We ran r2SCAN meta-GGA on AgTaO3 (C2/m) (at 6 GPa) and found that its volume per atom is 12.6 Å^3/atom. Experiment gives AgTaO3 (R3c) at ambient pressure a volume of 12.10 Å³/atom (diffraction).
We ran PET-OMAD-S (machine-learned potential) on BaMgAg2Al (F222) (I-4m2 ordering) and found that its volume per atom is 24.1 Å^3/atom.
We ran DFT (PBEsol) on BaLaAgS3 (Cmcm) and found that its volume per atom is 25.1 Å^3/atom.
We ran PET-OMAD-S (machine-learned potential) on Pb5ZnSeTe5 (P3m1) and found that its volume per atom is 30.7 Å^3/atom.
When Ru3Co (Imm2) is calculated with r²SCAN+rVV10, the volume per atom is 12.7 Å^3/atom.
We ran HSEsol on Sb3Te4 (P6_3/m) and found that its volume per atom is 32.1 Å^3/atom.
We ran r²SCAN-L on C54 TiGe2 and found that its volume per atom is 16.0 Å^3/atom. When TiGe2 (Fddd) is measured, the volume is 15.97 Å³/atom (diffraction).
We ran PET-OMat-S (machine-learned potential) on ZnBr3 (C2) and found that its volume per atom is 38.0 Å^3/atom.
When La4FeCuCo2Ge8 (Cm) (at 5 GPa) is calculated with r2SCAN meta-GGA, the volume per atom is 18.6 Å^3/atom.
We ran SevenNet-0 (machine-learned potential) on PtTe (P6_3/mmc) and found that its volume per atom is 22.3 Å^3/atom. Experiment gives it a volume of 19.93 Å³/atom (diffraction).
When galena (PbS) (Fm-3m) is calculated with WC, the volume per atom is 25.8 Å^3/atom. Measurements on it find a volume of 25.98 Å³/atom (200 K, diffraction).
When CaAl2Te4 (P-42m) is calculated with r2SCAN meta-GGA, the volume per atom is 36.9 Å^3/atom.
When NiSbSe4 (C2/m) (pressure: 2 GPa) is calculated with rVV10, the volume per atom is 22.4 Å^3/atom.
When La3LuCu4Sn2 (Amm2) is calculated with PET-OMat-S (machine-learned potential), the volume per atom is 23.2 Å^3/atom.
When La2Cu2Se5 (P4_2/m) is calculated with MACE-MPA-0 (machine-learned potential), the volume per atom is 25.2 Å^3/atom.
When SrTe3 (P-42_1m) is calculated with B1WC, the volume per atom is 31.6 Å^3/atom.
When Rb2Al2BiAsH2 (Pm) is calculated with HSE06 hybrid DFT, the volume per atom is 26.1 Å^3/atom.
We ran PET-OMat-S (machine-learned potential) on In2AlB2N5 (R3m) and found that its volume per atom is 10.7 Å^3/atom.
We ran DFT (PBEsol) on In3AlP2Sb2 (Cm) and found that its volume per atom is 28.2 Å^3/atom.
When Pb2SnHg2Te5 (R3m) is calculated with DFT (PBEsol), the volume per atom is 30.3 Å^3/atom.
We ran PET-OMAD-S (machine-learned potential) on GeSc2Te4 (I-4m2) and found that its volume per atom is 28.0 Å^3/atom.
We ran r²SCAN+D3(BJ) on C14H8Fe2N6O4S4 (P-1) (pressure: 6 GPa) and found that its volume per atom is 10.0 Å^3/atom. Measurements on C14H8Fe2N6O4S4 (P-1) at ambient pressure find a volume of 12.81 Å³/atom (273 K, diffraction).
When LaSmRh4Si4 (Cmmm) (-0.5% biaxial strain in the (010) plane) is calculated with CHGNet 0.3.0 (machine-learned potential), the volume per atom is 17.3 Å^3/atom.
When CdHg3S4 (R3m) (-1.2% [11-20] uniaxial strain) is calculated with DFT (PBEsol), the volume per atom is 25.3 Å^3/atom.